[vdW-DF3-opt2] Sc3GaO (Pm-3m): mean atomic volume = 16.1 Å3/atom
[DFT (PBEsol)] ScCdNi4 (F-43m, No. 216), +1% uniaxial strain along [001]: mean atomic volume = 13.0 Å3/atom
[r2SCAN meta-GGA] MgZn2Sn2Se5 (R3m): mean atomic volume = 22.4 Å3/atom
[SevenNet-0 (machine-learned potential)] Ta3VGa4 (Cm, No. 8): mean atomic volume = 15.9 Å3/atom
[r2SCAN0] Mg2Cd2TeS3 (Cm, No. 8): mean atomic volume = 26.0 Å3/atom
[DFT (PBEsol)] Al4P2AsSb (I-4, No. 82): mean atomic volume = 23.0 Å3/atom
[r2SCAN0] Ga2SbBi (P-4m2, No. 115): mean atomic volume = 29.7 Å3/atom
[PET-OMAD-S (machine-learned potential)] Zr5MoC2N4 (P-6m2, No. 187): mean atomic volume = 11.7 Å3/atom
[HSE06 hybrid DFT] monoclinic WO3 (P21/c), -2% uniaxial strain along [100] (remark: doubtful: the cell isn't fully relaxed): mean atomic volume = 13.7 Å3/atom [measured: unstrained WO3 (P21/c): volume = 13.22 Å³/atom (diffraction)]
[r2SCAN meta-GGA] Li3Lu2ScPt3Si3 (Imm2, No. 44): mean atomic volume = 15.5 Å3/atom
[DFT (PBEsol)] BeZnSi2Bi4 (I-4): mean atomic volume = 28.4 Å3/atom
[r2SCAN meta-GGA] Ti4CuInN2 (P-6m2, No. 187): mean atomic volume = 13.3 Å3/atom
[r2SCAN+SOC] Ba3SrZnCd (Amm2, No. 38): mean atomic volume = 43.8 Å3/atom
[DFT (PBEsol)] AgTlTe (Pnma): mean atomic volume = 26.8 Å3/atom [measured: volume = 27.44 Å³/atom (diffraction)]
[DFT (PBEsol)] GaAl3N4 (R-3m): mean atomic volume = 8.6 Å3/atom
[r2SCAN+D3(BJ)] Zr3S2Se4 (P-3m1, No. 164): mean atomic volume = 24.6 Å3/atom
[MACE-MPA-0 (machine-learned potential)] Bi2SiO5 (Cmc21): mean atomic volume = 14.6 Å3/atom
[r2SCAN meta-GGA] Zr2Ir3Cd2 (R-3m): mean atomic volume = 18.9 Å3/atom
[HSE06 hybrid DFT] Fe2IrAu (C2/m, No. 12): mean atomic volume = 14.4 Å3/atom
[DFT-LDA] LiCu2VS4 (P-42m): mean atomic volume = 19.6 Å3/atom
[r2SCAN meta-GGA] Al4SbP3 (P21): mean atomic volume = 20.7 Å3/atom
[r2SCAN meta-GGA] Co3Ge (Pm-3m, No. 221): mean atomic volume = 11.6 Å3/atom
[DFT (PBEsol)] IrAuIn2 (Pmmm, No. 47): mean atomic volume = 17.9 Å3/atom
[HSE06 hybrid DFT] VAu4 (C2/m, No. 12): mean atomic volume = 17.2 Å3/atom